Computed values

CHGNet 0.3.0 (machine-learned potential) gives orthorhombic RhNb (space group Pmma) (+2% uniaxial strain along [010]) a V/N of 16 Å3/atom. As measured, unstrained RhNb (Pmma) has a volume of 15.25 Å³/atom (diffraction).
PET-OMat-S (machine-learned potential) gives orthorhombic RuSr₂O₄ (space group Fmmm) a V/N of 14 Å3/atom. Measurements on RuSr2O4 (I4/mmm) find a volume of 13.63 Å³/atom (295 K, diffraction).
PBEsol gives BaSe3 (space group P-421m) (+2.25% biaxial strain in the (001) plane) a V/N of 28 Å3/atom. In experiments on unstrained BaSe3 (P-421m), the volume is 28.15 Å³/atom (diffraction).
MACE-MPA-0 (machine-learned potential) predicts that cubic Co₄WNb (space group F4̄3m) has a V/N of 12 Å3/atom.
PBE+D3(BJ) gives rhombohedral Zn₂SSe (space group R3m) a V/N of 21 Å3/atom.
HSE06@PBE predicts that monoclinic GeHf₂O₆ (space group C2) (+3.6% biaxial strain in the (100) plane, other dimensions held) has a computed smallest valence-to-conduction band gap at the same k-point of 5.977 eV.
PBEsol predicts that SrLa2ZrO6 (space group P21/c) has a ⟨d⟩ from the Sr site to its 4 NNs of 2.364 angstrom.
PBEsol gives W3Mo2Si10 (space group Fmmm) a density of states within about 0.4 eV of the Fermi energy of 0.123 states/eV per atom.
PBE gives orthorhombic SnAg₂BaSe₄ (space group I222) a computed smallest valence-to-conduction band gap at the same k-point of 0.426 eV.
PBE gives tetragonal Ni₄PdFe₃Mn₂ (space group P4mm) (+0.5% uniaxial strain along [110]) a mean transverse normal strain of -0.172 %.
LDA predicts that hexagonal GaBNAs (space group P6̄m2) has a computed band gap E_g of 0.2 eV.
PET-MAD-S 1.6 (machine-learned potential) predicts that CdSiN2 (space group R3m) (+0.5% biaxial strain in the (0001) plane) (remark: without LO-TO splitting) has a highest Γ-point phonon frequency of 1067 cm^-1.
PBEsol gives La4ZrSi2O12 (space group R-3) (-2.4% biaxial strain in the (0001) plane) a strain energy E_s of 15.46 meV atom⁻¹ and a direction-averaged in-plane stress σ_ip (positive for tension) of -8.792 GPa.
r2SCAN predicts that trigonal Sn₆CuPd₅ (space group P3̄m1) has a density of states within about 0.4 eV of the Fermi energy of 0.391 states/eV per atom.
optB86b-vdW predicts that orthorhombic ZrHfSr₂O₆ (space group Pmna) (remark: doubtful: it includes the strain energy of another functional's geometry) has an E_f of -3.6 eV per atom.
BLYP gives 15R-SiC (space group R3m) (+0.75% biaxial strain in the (0001) plane) a hole eff. mass (directional harmonic avg.) of 0.645 m_e. Experimentally, unstrained SiC (6H, P63mc) has a hole mass of 1 m_e (single overall value).